Calculated properties

PBEsol+D3(BJ) run on Te (space group P3_221, trigonal) (remark: doubtful: the gap is so narrow that the bands may be crossed or inverted) finished: calculated minimum direct band gap = 0.377 eV [expt.: Te (hexagonal, P3121): band gap 0.33 eV]
DFT (PBE) run on MnBaSb2 (space group I4/mmm, tetragonal), under 0.5 GPa pressure finished: length of lattice vector a = 4.443 Å, lattice constant c = 24.41 Å, ρ_calc = 6.007 g cm⁻³, average nearest-neighbor distance ⟨d_NN⟩ = 3.040 Å, min. Ba–1NN distance = 3.564 Å, distance from Ba to its farthest first-shell neighbor = 3.991 Å [expt.: MnBaSb2 (I4/mmm) at ambient pressure: a = 4.53, c = 24.34 Å (diffraction)]
DFT (PBEsol) run on Zr2Rh (space group I4/mcm) finished: density of states N(E) averaged over approximately E_F ± 0.2 eV = 1.363 states/eV per atom
DFT (PBEsol) run on PtIrSi4 (space group R-3m, rhombohedral), under 2 GPa pressure finished: density of states N(E) averaged over approximately E_F ± 0.2 eV = 0.202 states/eV per atom
DFT (r2SCAN) run on VTaO5 (space group P2_1/m, monoclinic), (010) plane strained biaxially by +3%, remaining dimensions unchanged finished: average nearest-neighbor distance ⟨d_NN⟩ = 1.795 Å, min. Ta–1NN distance = 1.826 Å, distance from Ta to its farthest first-shell neighbor = 2.330 Å
DFT (PBEsol) run on cubic CsSnBr3 (space group Pm-3m) finished: average volume per atom = 38.6 A^3/atom
DFT (PBE) run on TaNb3O8 (space group C2/m) finished: min. O–1NN distance = 2.017 Å, distance from O to its farthest first-shell neighbor = 2.089 Å
PBE+U run on Ni9GdSi2 (space group I4_1/amd, tetragonal) finished: max. atomic spin moment m_s = 6.890 Bohr magnetons
PET-OMat-S (machine-learned potential) run on ordered In0.8Al0.2P (space group R3m, rhombohedral), +2.4% equibiaxial strain in (10-10) finished: elastic strain energy = 11.04 meV atom⁻¹, average of the two in-plane principal stresses (tension taken as positive) = 2.837 GPa
SevenNet-l3i5 (machine-learned potential) run on LiCuO (space group Cmcm) finished: formation energy from the elements = -1.10 eV atom⁻¹ [expt.: LiCuO (I4/mmm): formation enthalpy -391.9 kJ/mol (powder, 298 K, oxide melt drop solution calorimetry)]
SCAN run on anti-CdI2-type Ti2O, -4.5% equibiaxial strain in (0001) finished: density of states N(E) averaged over approximately E_F ± 0.2 eV = 0.374 states/eV per atom, mean magnitude of the group velocity on the Fermi surface = 3.841 10⁵ m/s
DFT (PBEsol) run on θ-Al2O3 finished: calculated minimum direct band gap = 4.827 eV [expt.: Al2O3 (R-3c): band gap 9.0 eV]
DFT (PBE) run on rock-salt ScN finished: average volume per atom = 11.5 A^3/atom [expt.: volume 10.94 Å³/atom (diffraction)]
DFT (PBEsol) run on Ni2SiO4 spinel, -2.4% equibiaxial strain in (111) finished: average volume per atom = 9.0 A^3/atom [expt.: unstrained Ni2SiO4 (Fd-3m): volume 9.30 Å³/atom (293 K, diffraction)]
GLLB-SC run on α-LiH2N finished: calculated band-gap energy = 6.44 eV
DFT (PBE) run on PbSiGe2 (space group R3m), +1.6% uniaxial strain along [0001] finished: density of states N(E) averaged over approximately E_F ± 0.2 eV = 0.163 states/eV per atom, mean magnitude of the group velocity on the Fermi surface = 6.364 10⁵ m/s, elastic strain energy = 1.857 meV atom⁻¹, σ (uniaxial, tension positive) = 1.322 GPa
DFT (PBE) run on IrMgAs2 (space group R3m, rhombohedral) finished: density of states N(E) averaged over approximately E_F ± 0.2 eV = 0.537 states/eV per atom, mean magnitude of the group velocity on the Fermi surface = 4.736 10⁵ m/s
MACE-MPA-0 (machine-learned potential) run on B3Sb2As (space group Imm2), -1.5% biaxial strain in the (001) plane finished: average volume per atom = 16.6 A^3/atom
AM05 run on Hf4Cr3N7 (space group C2/m) (remark: doubtful: it includes the strain energy of another functional's geometry) finished: formation energy from the elements = -1.22 eV atom⁻¹
rVV10 run on 3R-MoS2 (space group R3m) finished: minimum optical phonon frequency ω_min at the Γ point (imaginary modes negative) = 269.5 cm^-1
DFT (r2SCAN) run on LaBaLiTeO6 (space group F-43m, cubic) finished: average volume per atom = 12.8 A^3/atom
DFT (PBEsol) run on CaLi4N2 (space group I4_1/amd, tetragonal), -2.4% equibiaxial strain in (001) finished: elastic strain energy = 7.945 meV atom⁻¹, average of the two in-plane principal stresses (tension taken as positive) = -3.871 GPa
vdW-DF-cx run on ordered Mg0.5Zn0.5Se (space group P3m1, trigonal), -1.6% equibiaxial strain in (0001) finished: elastic strain energy = 3.782 meV atom⁻¹, average of the two in-plane principal stresses (tension taken as positive) = -1.551 GPa
DFT-LDA run on ordered MoTe1.5S0.5, nanosheet, in-plane strain: +2.4%, biaxial (remark: without LO-TO splitting) finished: ω_max(Γ) = 375 cm^-1
MACE-MPA-0 (machine-learned potential) run on TiTa3Si8 (space group C222, orthorhombic), -2.4% strain applied along the [010] axis finished: average volume per atom = 14.3 A^3/atom
SevenNet-l3i5 (machine-learned potential) run on Ni3Co2Si10 (space group R-3m, rhombohedral), (0001) plane strained biaxially by +1.6%, remaining dimensions unchanged finished: elastic strain energy = 6.966 meV atom⁻¹, average of the two in-plane principal stresses (tension taken as positive) = 5.059 GPa
DFT (PBE) run on ZrN (space group Fm-3m), on the lattice of TiN finished: density of states N(E) averaged over approximately E_F ± 0.2 eV = 0.265 states/eV per atom, mean magnitude of the group velocity on the Fermi surface = 11.96 10⁵ m/s
LAK run on AgCo (space group R-3m, rhombohedral), under 12 GPa pressure finished: magnetic moment = 0.90 μB per atom
DFT (PBEsol) run on Sr2SeSO6 (space group Pm, monoclinic) finished: hole effective mass (harmonic mean over directions) = 2.721 m₀
DFT (PBEsol) run on ReMoS3Se, nanosheet, uniaxial strain of -0.75% parallel to the shortest primitive vector finished: length of lattice vector a = 3.086 Å, lattice constant b = 5.541 Å, average nearest-neighbor distance ⟨d_NN⟩ = 2.398 Å, thickness between the outermost atoms = 3.317 Å, min. Se–1NN distance = 2.529 Å, distance from Se to its farthest first-shell neighbor = 2.571 Å
DFT (PBEsol) run on W2K3OBr10 (space group I4/mmm, tetragonal) (remark: doubtful) finished: density of states N(E) averaged over approximately E_F ± 0.4 eV = 0.593 states/eV per atom
DFT (PBE) run on 4H-Ge (space group P6_3/mmc, hexagonal), (0001) plane strained biaxially by -4.5%, remaining dimensions unchanged finished: elastic strain energy = 53.90 meV atom⁻¹, average of the two in-plane principal stresses (tension taken as positive) = -8.909 GPa